Simulation summary

When alpha-quartz SiO2 [P3221] (at 3 GPa) is calculated with M06-SX, the calculated minimum direct band gap is 8.818 eV. Experimentally, SiO2 (P42/mnm) at ambient pressure has an optical gap of 8.75 eV (single crystal, 290 K, optical absorption threshold).
When LaAu2In2 [I4/mmm] is calculated with PET-OMat-S (machine-learned potential), the formation energy from the elements is -0.59 eV atom⁻¹.